DFT results

| Compound | Space group | Functional | Bulk elastic modulus [GPa] | measured |
|---|---|---|---|---|
| CaAl2Si2-type BaCd2As2 | P-3m1 | r²SCAN+rVV10 | 53 | - |
| Ba3Ga4O9 | P-1 | r²SCAN | 77 | - |
| Cs8Cu16ZrV7Se32 | P1 | r²SCAN+rVV10 | 23 | - |
| Ta5W2 | R-3m | r²SCAN | 230 | - |
| BaPtSn3 | I4mm | r²SCAN | 68 | - |
| Lu2Ni2Al | Immm | LDA | 118 | - |
| Zr3Co4Ge4 | Immm | r²SCAN | 151 | - |
| Rh3TlPbS2 | R-3m | r²SCAN+rVV10 | 110 | - |
| Li3Rh2Ga3 | R3m | r²SCAN | 105 | - |
| beta-LiAsSe2 | - | r²SCAN | 23 | - |
| MgO | F-43m | r²SCAN+rVV10 | 127 | MgO (Fm-3m): bulk modulus 163 GPa (300 K, adiabatic) |
| Fe6Ga2Al | Cm | r²SCAN | 154 | - |
| PrEuPd4 | F-43m | r²SCAN | 111 | - |
| Nb15MoB16 | Cmm2 | r²SCAN | 276 | - |
| SrIrIn2 | Cmcm | r²SCAN | 61 | - |
| Cu2NiO4 | C2/c | r²SCAN | 156 | - |
| LiDy2Pd5 | I4/mmm | r²SCAN | 120 | - |
| Cu2HgSiSe2S2 | C2 | r²SCAN | 73 | - |
| Mg4ZnSe5 | P3m1 | r²SCAN+rVV10 | 53 | - |
| NaCeSe2 | R-3m | r²SCAN | 37 | - |
| orthorhombic YInO3 | - | r²SCAN+rVV10 | 170 | - |
| MgV5O10 | P-1 | r²SCAN | 198 | - |
| Li3CuO3 | P42/mnm | r²SCAN+rVV10 | 88 | - |
| matlockite-type BaIF | - | r²SCAN+rVV10 | 35 | bulk modulus 36 GPa (powder, high-pressure X-ray diffraction) |